PBEsol predicts that Ge2ZrTiO6 in Fm-3m, no. 225 (remark: without LO-TO splitting) has a maximum zone-center phonon frequency (no LO-TO splitting) of 888 cm^-1.
PBE+D3(BJ) gives TiMoS4 in P-6m2 (+0.75% uniaxial strain along [1-100]) (remark: doubtful: the average over energy may be far from the value at the Fermi level itself, and can even change the other way) a density of electronic states g(E) within roughly 0.2 eV on either side of the Fermi level of 0.204 states/eV per atom.
rev-vdW-DF2 gives SnO in Cmc21 a cell volume per atom of 18 Å^3/atom. Experiment gives it a volume of 19.88 Å³/atom (diffraction).
SevenNet-0 (machine-learned potential) gives corundum-type Mg4Ta2O9 in P-3c1 a formation energy of -2.9 eV/atom.
MS2 predicts that IrAl2 in Fm-3m has a density of electronic states g(E) within roughly 0.2 eV on either side of the Fermi level of 0.415 states/eV per atom and an average electron speed at the Fermi level of 8.520 10⁵ m/s.
LDA predicts that B2Al3As4Sb in Cm has a calculated band gap Eg of 0.0 eV.
GFN1-xTB (tight binding) gives WS2 in P63/mmc, no. 194 (+3.6% biaxial strain in the (0001) plane) a cell volume per atom of 18 Å^3/atom. Measurements on unstrained WS2 (P63/mmc) find a volume of 17.68 Å³/atom (diffraction).
rev-vdW-DF2 gives WSbI in P-6m2, no. 187 (at 3 GPa) a density of electronic states g(E) within roughly 0.2 eV on either side of the Fermi level of 0.882 states/eV per atom.
GFN1-xTB (tight binding) gives BN in P-6m2, no. 187 (-0.8% biaxial strain in the (0001) plane) (remark: without LO-TO splitting) a maximum zone-center phonon frequency (no LO-TO splitting) of 1303 cm^-1. In experiments on unstrained BN (hexagonal, AA' stacking, P63/mmc), the highest zone-centre phonon is 1366 cm⁻¹ (Raman spectroscopy).
PBEsol predicts that Ti5VO10 in Amm2, no. 38 (+1% biaxial strain in the (001) plane) has a cell volume per atom of 11 Å^3/atom.
PBE predicts that PrVB2 in Pnma, no. 62 has a cell volume per atom of 15 Å^3/atom.
PBE gives MoAl5 in P6322, no. 182 a bulk elastic modulus of 120 GPa.
PBEsol predicts that Ga6InN7 in R-3m, no. 166 has a cell volume per atom of 10 Å^3/atom.
RPBE predicts that Ti2TaPd3Ge3 in Amm2 has a density of electronic states g(E) within roughly 0.2 eV on either side of the Fermi level of 0.512 states/eV per atom.
PBEsol predicts that BeTe3 in P-421m, no. 113 (remark: doubtful: the cell is unstable against strain in DFT) has a VRH-averaged elastic modulus E of 25.58 GPa and a Poisson's ratio (Voigt–Reuss–Hill average) of 0.356.
SevenNet-0 (machine-learned potential) gives Sn3SiS8 in Pmmm, no. 47 (remark: doubtful: it relaxed to a cell whose proportions differ from the given one's by over 8%) a lowest zone-centre optic mode frequency (negative when imaginary) of -206.3 cm^-1.
PBE gives GaInAsSb in P3m1, no. 156 a formation energy of -0.2 eV/atom.
PBEsol predicts that GeSiO4 in P63mc, no. 186 (remark: doubtful) has a harmonic average of the effective mass of holes over crystal directions of 1.807 m_e.
MACE-MPA-0+D3(BJ) (machine-learned potential) predicts that HgTe in F-43m (+0.8% uniaxial strain along [001]) (remark: without LO-TO splitting) has a maximum zone-center phonon frequency (no LO-TO splitting) of 106 cm^-1. Experimentally, HgTe (zinc blende, F-43m) has a highest zone-centre phonon of 116 cm⁻¹ (film, 1.5 K, resonant Raman scattering).
PBEsol gives NiIrCo in P3m1, no. 156 (+4.5% shear strain between [0001] and [11-20]) (remark: doubtful) a magnetic moment per atom of 0.0 μB per atom.
PBEsol predicts that InPS4 in I-4, no. 82 (-1.5% uniaxial strain along [001]) has a cell volume per atom of 24 Å^3/atom. When unstrained InPS4 (I-4) is measured, the volume is 23.87 Å³/atom (diffraction).
PBEsol gives SrMg3 in P63/mmc, no. 194 a density of electronic states g(E) within roughly 0.2 eV on either side of the Fermi level of 0.714 states/eV per atom.
MACE-MPA-0 (machine-learned potential) gives In4CN3 in Pm-3m, no. 221 (on the lattice of Hf4CN3) a bulk elastic modulus of 318 GPa.
PBEsol predicts that Ti3Ta3Al2C4 in P3m1, no. 156 (+1% biaxial strain in the (10-10) plane) has a cell volume per atom of 13 Å^3/atom.